Computed values

According to r2SCAN meta-GGA, antiperovskite La3AlN [Pm-3m] (remark: without dispersion, so weakly bound layers or chains may lie too far apart) has a lattice constant a of 5.101 Å. In the lab, it shows a = 5.095 Å (X-ray powder diffraction).
According to r2SCAN+rVV10, h-BN-like GaN with 8.33% Y substitution on the cation sublattice, layers constrained to be planar (lattice-matched in plane to wurtzite (0001), biaxially strained by +1%, one SQS supercell (Ga44Y4N48)) (remark: not checked against measurements) has an a of 3.264 Å and a unit-cell parameter c of 4.986 Å.
At the r2SCAN meta-GGA level, h-BN-like Al0.75Sc0.25N with 12.5% B substitution on the cation sublattice, layers constrained to be planar (zero external stress, random alloy modelled by one Al30Sc12B6N48 SQS) (remark: not checked against measurements) shows an a of 3.303 Å and a unit-cell parameter c of 4.433 Å.
According to r2SCAN meta-GGA, o-Hf0.5Zr0.5O2 (Pca2₁, polar) ((011) film, εxx = εyy = +3%, single SQS cell (Hf16Zr16O64)) (remark: not checked against measurements) has an a of 5.425 Å, a b of 5.067 Å and a unit-cell parameter c of 5.114 Å.